1. Fe11O12 (P-1): HSE06 theoretical band gap 1.67 eV
2. chalcopyrite MgSiP2 (I-42d, tetragonal): DD-RSH-CAM theoretical band gap 2.18 eV; vs observed: band gap 2.34 eV (chalcopyrite, UV-vis-NIR transmittance)
3. Ni3N (Pm-3m, cubic): r2SCAN theoretical band gap 0.00 eV; vs observed: Ni3N (P6322): band gap 0 eV (metallic, no gap)
4. ScRhSe (F-43m, cubic): HSE06 theoretical band gap 0.00 eV
5. LaV3O9 (P2_1/m, monoclinic): DD-RSH-CAM with spin-orbit coupling theoretical band gap 5.66 eV
6. Zr4Co2In4Sn (P2/m, monoclinic): r2SCAN theoretical band gap 0.00 eV
7. La2SnTe (I4_1/amd, tetragonal): HSE06 theoretical band gap 0.00 eV
8. Li5TiAs3 (C2/c, monoclinic): HSE06 theoretical band gap 1.15 eV
9. LiLa2FeO6 (R-3, rhombohedral): HSE06 theoretical band gap 2.82 eV
10. Cd5Te4Se (I-4, tetragonal): G0W0 with spin-orbit coupling theoretical band gap 1.49 eV; vs observed: Cd5Te4Se (alloy, F-43m): band gap 1.43 eV (photoluminescence)
11. Sr2RuH6 (Fm-3m, cubic): HSE06 theoretical band gap 3.64 eV
12. Tc2FeB2 (P4/mbm, tetragonal): r2SCAN theoretical band gap 0.00 eV
13. SrLaNiRuO6 (Pc, monoclinic): HSE06 theoretical band gap 2.61 eV
14. Nb2Fe3Ga (P6_3/mmc, hexagonal): r2SCAN theoretical band gap 0.00 eV
15. Ba6ZrO8 (Fm-3m, cubic): GW (G0W0 from r2SCAN) theoretical band gap 4.41 eV
16. FeCo4Ga5 (P4/mmm, tetragonal): r2SCAN theoretical band gap 0.00 eV
17. chalcopyrite MgGeAs2: r2SCAN theoretical band gap 1.22 eV
18. V5S8 (C2/m, monoclinic): HSE06 theoretical band gap 0.98 eV
19. W2Si (Fddd, orthorhombic): r2SCAN theoretical band gap 0.00 eV
20. Sr2WO5 (P1): G0W0 with spin-orbit coupling theoretical band gap 4.90 eV; vs observed: Sr2WO5 (Pna21): band gap 4.0 eV (powder, UV-vis diffuse reflectance)
21. chalcopyrite CuAlSe2: DD-r2SCANH with spin-orbit coupling theoretical band gap 2.48 eV; vs observed: band gap 2.7 eV (chalcopyrite, direct)
22. TiO2(B): HSE06 theoretical band gap 4.45 eV; vs observed: band gap 3.0 eV (TiO2 (B), n-type)
23. BaPdS2 (Cmcm, orthorhombic): r2SCAN theoretical band gap 0.43 eV
24. bcc SF6: HSE06 theoretical band gap 9.08 eV